First-principles data

| Crystal | Symmetry | Theory | Result | lab value |
|---|---|---|---|---|
| CaLaCoO4 | I4mm | r2SCAN+U | mean Bader charge on calcium atoms 1.59 e; mean Bader charge on lanthanum atoms 2.10 e; mean Bader charge on cobalt atoms 1.51 e; mean Bader charge on oxygen atoms -1.30 e | - |
| CsCu2AtCl2 | P21/m | r2SCAN+rVV10 | distance between the nearest copper and chlorine atoms 2.36 Å; distance between the nearest copper and astatine atoms 2.74 Å; distance between the nearest cesium and chlorine atoms 3.41 Å | - |
| FeIr3 | Pm-3m | r2SCAN meta-GGA | 3d-projected local density of states at the Fermi level per eV per iron atom 0.60; 5d-projected local density of states at the Fermi level per eV per iridium atom 0.91 | - |
| Cs4CuSb2Cl12 layered double perovskite | - | HSE06 hybrid DFT | calculated band gap 1.45 eV | band gap 1.0 eV (monoclinic layered vacancy-ordered perovskite, UV-Vis spectroscopy) |
| Rb3LaY2Te6 | C2/m | r2SCAN+rVV10 | modulus of rigidity (G) 18.1 GPa; elastic modulus (E) 45.4 GPa; Poisson's ratio ν 0.25; density 4.87 g/cm³; bulk modulus of elasticity 30.5 GPa; A_U 1.0 | - |
| ordered ZnGe0.5Si0.5N2 | I-4 | r2SCAN with spin–orbit coupling | SOC-induced valence-band spin splitting 10 meV; magnitude of the conduction-band spin splitting 0.00 meV | - |
| weberite-type Ag2NiInF7 | - | r2SCAN+U | B/G 3.52; P-wave velocity V_P 4.35 km s⁻¹; shear wave velocity 1.97 km s⁻¹; average sound speed v_avg 2.23 km s⁻¹; Debye temperature (Θ_D) 274 K; κ_min 0.79 W/m-K | - |
| brannerite-type ThTi2O6 | - | r2SCAN shifted to the HSE06 gap | static index of refraction (electronic only) 2.14; high-frequency dielectric constant 4.58; refractive index at 589 nm 2.20; static electronic birefringence 0.038; double refraction for 589 nm light 0.044; Abbe no. 27 | - |
| CsK2LaCl6 | R3 | r2SCAN+rVV10 | energy spacing of the two uppermost valence bands 0.01 eV | - |
| AgCu2TeO6 | C2/c | r2SCAN meta-GGA | distance between the nearest copper and oxygen atoms 1.91 Å; distance between the nearest tellurium and oxygen atoms 1.93 Å; distance between the nearest silver and oxygen atoms 2.16 Å | - |
| TiNi15Ge4 | P4/mmm | r2SCAN meta-GGA | 400–700 nm absorption cross section per volume of a sphere in water in the small-particle limit 14 μm²/μm³; 700–1350 nm absorption cross section per volume of a sphere in water in the small-particle limit 2.3 μm²/μm³ | - |
| K2BaSb2O7 | I4/mmm | r2SCAN shifted to the HSE06 gap | calculated energy difference ΔE (absorption onset minus band gap) 0.36 eV; direct optical absorption onset E_onset at 10 μm⁻¹ 2.93 eV; linear absorption coefficient (direct transitions, 589 nm) 1.3 per μm; η_max of an ideal 0.5 μm thick solar cell (direct transitions only) 16.1 % | - |
| Y6Rh5Pd | Cmmm | r2SCAN meta-GGA | plasma frequency 3.99 eV; v_F,rms 5.05 ×10⁵ m/s; λ × ρ_0 18.1 ×10⁻¹⁶ Ω m²; ħω_p,min 3.60 eV; largest principal value of ω_p 4.23 eV; ρλ along the most favorable axis 17.1 ×10⁻¹⁶ Ω m² | - |
| Ni2RhPt9 | P4/mmm | r2SCAN meta-GGA | calculated band-gap energy (incl. SOC) 0.00 eV | - |
| Ca2CuWO6 | P21/c | HSE06 hybrid DFT | calculated smallest direct gap 3.37 eV; calculated band-gap energy (incl. SOC) 2.87 eV | - |
| LaNiSb | P63mc | r2SCAN meta-GGA | DOS at E_F 0.33 per eV per atom | - |